## KInP2S7 in C2, +1.5% biaxial strain in the (010) plane
DFT-PBEsol results
volume: 25 Å3/atom
experiment: unstrained KInP2S7 (C2): volume = 24.74 Å³/atom (diffraction)

## Ga4P2AsSb in Pmm2, -1% biaxial strain in the (100) plane
DFT-PBE results
remark: doubtful
hole effective mass mh* harmonically averaged over directions: 0.095 m_e

## La2YAl3O9 in Cmmm, +0.8% biaxial strain in the (001) plane
MACE-MPA-0 (machine-learned potential) results
strain energy: 1.577 meV atom⁻¹
average in-plane stress (tensile positive): 2.882 GPa

## Pt2ZnAg in P4/mmm, -2% biaxial strain in the (001) plane
DFT-PBEsol results
unit-cell parameter a: 3.876 Å
cell parameter along the c axis: 3.929 Å
crystal density: 15.85 g/cm³
average distance from each atom to its closest neighbor: 2.740 Å
shortest Ag–neighbor distance in the first coordination shell: 2.740 Å
longest center-to-vertex distance in the Ag coordination polyhedron: 2.759 Å

## SnSi2O6 in C222
DFT (LDA) results
remark: doubtful
hole effective mass mh* harmonically averaged over directions: 1.933 m_e

## Al4PAs3 in R3m
MACE-MPA-0 (machine-learned potential) results
remark: without LO-TO splitting
highest Γ-point phonon frequency: 410 cm⁻¹

## CdSn3O4, atomically thin sheet, +2% uniaxial strain in its plane, at right angles to a shortest lattice vector, other dimensions held
DFT-PBEsol results
average distance from each atom to its closest neighbor: 2.213 Å
vertical height h between the lowest and highest atoms: 2.228 Å
shortest Cd–neighbor distance in the first coordination shell: 2.193 Å
longest center-to-vertex distance in the Cd coordination polyhedron: 2.193 Å

## Al3InN4 in Pm-3m, -3% uniaxial strain along [110], other dimensions held
SCAN results
remark: doubtful
hole effective mass mh* harmonically averaged over directions: 0.411 m_e

## Ti2CN in R-3m, at 5 GPa
r2SCAN+rVV10 results
calculated energy gap: 0.0 eV

## NaScMn2O6 in I-42m
DFT-PBE results
remark: not the ground state
crystal density: 4.549 g/cm³
average distance from each atom to its closest neighbor: 1.975 Å
unit-cell parameter a: 5.137 Å
cell parameter along the c axis: 7.574 Å
mean distance between the manganese site and the 6 closest atoms: 1.897 Å

## VZrS2Se2 in P3m1
DFT-r2SCAN results
density of states within about 0.2 eV of the Fermi energy: 0.308 states/eV per atom
spin polarisation near the Fermi level: 75.04 %
maximum local spin moment: 1.354 μB

## ScInGa2O6 in R3
SevenNet-0 (machine-learned potential) results
elastic stiffness coefficient c44: 54.57 GPa
νH: 0.328
vL (polycrystal): 6.483 km/s
polycrystalline shear wave velocity: 3.280 km/s
θD from the mean sound velocity: 488.2 K

## K4MnPtF12 in R-3m
DFT-PBE results
net magnetization: 0.2 μ_B/atom

## GeSi2O6 in C222
DFT-PBE results
conduction-band effective mass: 0.54 m_e

## GaIn2P2As in P3m1
TPSS results
calculated energy gap: 0.7 eV

## Pt5NiSi3 in Amm2, -3% biaxial strain in the (001) plane
DFT-PBEsol results
density of states within about 0.2 eV of the Fermi energy: 0.219 states/eV per atom
strain energy: 10.97 meV atom⁻¹
average in-plane stress (tensile positive): -3.901 GPa

## LaMg3 in Fm-3m
DFT-r2SCAN results
crystal density: 3.351 g/cm³
average distance from each atom to its closest neighbor: 3.242 Å
unit-cell parameter a: 7.488 Å
mean distance between the magnesium site and the 8 closest atoms: 3.242 Å
experiment: a = 7.48 Å (BiF3 type (D03))

## CuGaS2 in P3m1, -4.5% biaxial strain in the (0001) plane, other dimensions held
PET-MAD-S 1.6 (machine-learned potential) results
strain energy: 47.40 meV atom⁻¹
average in-plane stress (tensile positive): -9.818 GPa

## Li2Co2Ge2O7 in Ama2
PBE+U results
net magnetization: 0.0 μ_B/atom

## YBiV2O8 in I-4m2, +3% biaxial strain in the (110) plane
DFT-PBEsol results
strain energy: 11.55 meV atom⁻¹
average in-plane stress (tensile positive): 4.542 GPa

## Zr3N4 in Fd-3m
DFT-PBEsol results
calculated lowest direct bandgap: 0.675 eV
experiment: Zr3N4 (cubic (c-Zr3N4), I-43d): band gap = 1.6 eV

## CdHgTe2 in P3m1
PBE+D3(BJ) results
remark: doubtful: so small a gap may close between the k-points
calculated energy gap: 0.0 eV

## TiMo2NbS8 in P3m1, -2% uniaxial strain along [1-100]
PBE+D3(BJ) results
volume: 18 Å3/atom

## MgHgSeTe in Pmm2
DFT-r2SCAN results
remark: without LO-TO splitting
highest Γ-point phonon frequency: 272 cm⁻¹